First-principles data

SrAgAl6 in P4/mmm, Cu substituting for Ag, 1 in 4
functional: mBEEF
D(E) averaged from about 0.4 eV below to about 0.4 eV above EF: 0.257 states/eV per atom

CeNiSb2 in P4/nmm
functional: mTASK
D(E) averaged from about 0.2 eV below to about 0.2 eV above EF: 0.983 states/eV per atom

NiPt2Ta in Pmmn, no. 59, (100) face, 8.8 Å slab
functional: HSEsol+SOC
remark: doubtful: it includes the strain energy of another functional's geometry
surface energy: 2.48 J/m^2

NiMg2Si in P63/mmc, no. 194, (10-10) face, 3.5 Å slab
functional: HSE12s
calculated E_gap: 0.00 eV

AuZn5 in P-62m, (10-10) surface, 4.1 Å film
functional: HSE06
remark: doubtful: it includes the strain energy of another functional's geometry
surface energy: 0.99 J/m^2

PtSnS3Se in Cm, no. 8, In-on-Pt substitution, substitution level 1/6
functional: r²SCAN+D3(BJ)
lattice parameter a: 13.05 Å
lattice parameter b: 3.641 Å
c: 6.328 Å
average distance from the impurity site to the 6 nearest atoms: 2.646 Å
ΔV_atom/V_atom: 0.325 %

ScY4La4 in I4/mmm, no. 139
functional: r²SCAN-L
calculated E_gap: 0.00 eV

La2Ni4AsPN2 in Amm2
functional: r2SCAN
volume per atom: 14.1 Å³/atom

Mn3FeC4 in Pmm2
functional: PBEsol
D(E) averaged from about 0.4 eV below to about 0.4 eV above EF: 0.750 states/eV per atom
spin polarization P close to the Fermi level: -22.06 %
Hill-averaged shear modulus GH: 78.36 GPa
Hill Young's modulus EH: 214.9 GPa
highest Γ-point phonon frequency of the simulation cell: 696.5 cm⁻¹
maximum atom-resolved spin moment: 1.004 Bohr magnetons

CoZr2Sc in Pnma, no. 62
functional: PBEsol
remark: without LO-TO splitting
highest phonon wavenumber at q = 0 (without LO–TO splitting): 232 cm⁻¹

ordered Si0.125Ge0.875 in Cm, no. 8
functional: PBEsol
volume per atom: 22.3 Å³/atom

PdMoTi2 in Fm-3m, no. 225
functional: AM05
D(E) averaged from about 0.4 eV below to about 0.4 eV above EF: 0.596 states/eV per atom

V3Cr in P4/mmm, (110) surface, 4.1 Å film
functional: r2SCAN
mean nearest-neighbour (NN) spacing: 2.336 Å
slab thickness d between the centres of the outermost atoms: 1.919 Å
shortest interatomic contact: 2.301 Å

TaZr2HfN4 in P-6m2, no. 187, neutral antisite Hf on the Ta sublattice, 32-atom simulation cell
functional: r²SCAN+SOC
D(E) averaged from about 0.4 eV below to about 0.4 eV above EF: 0.304 states/eV per atom

In3PdCa3Ge2 in P31m, no. 157, neutral vacant In site, 27-atom supercell, referenced to the pure elements
functional: PET-MAD-S 1.6 (machine-learned potential)
E_form: 1.50 eV

Ga2AlBAs4 in Cm, (010) surface, 5.7 Å film
functional: r2SCAN
E_vac − E_CBM: 5.07 eV

Al3Au2RhHf3 in P-62m, no. 189, (10-10) face, 11.5 Å slab
functional: vdW-DF-cx
D(E) averaged from about 0.2 eV below to about 0.2 eV above EF: 0.545 states/eV per atom

BiScK2Te4 in P2/m, no. 10
functional: HSE06
calculated maximum bandgap in the neighbourhood of the Fermi energy: 2.108 eV
calculated energy gap between occupied and unoccupied states: 2.108 eV

ordered Ga0.5Al0.5Sb in I-42d, no. 122, (110) face, 17.4 Å slab
functional: r²SCAN+D4
valence band maximum below the vacuum level: 4.87 eV

Nb4O5 in P42/nmc, no. 137
functional: r2SCAN
lattice parameter a: 6.661 Å
c: 4.811 Å
experimental value: a = 6.651, c = 4.814 Å (diffraction)

ordered Hg0.2Zn0.8Te in I-4m2, no. 119, neutral vacant Te site (site 2 of 3), 30-atom simulation cell
functional: PBEsol
calculated maximum bandgap in the neighbourhood of the Fermi energy: 1.012 eV
calculated energy gap between occupied and unoccupied states: 1.012 eV

PbBAsO5 in P31, neutral O vacancy (site 2 of 5), 24-atom cell
functional: PBEsol0
calculated maximum bandgap in the neighbourhood of the Fermi energy: 4.744 eV
calculated energy gap between occupied and unoccupied states: 4.744 eV

FrMnBr3 in P63/mmc, (10-10) surface, 6.6 Å film
functional: HSE12s
remark: not the ground state; doubtful: it includes the strain energy of another functional's geometry
surface energy: 0.08 J/m^2

InAuSb in P3m1, no. 156, (11-20) face, 6.1 Å slab
functional: LDA
D(E) averaged from about 0.2 eV below to about 0.2 eV above EF: 0.372 states/eV per atom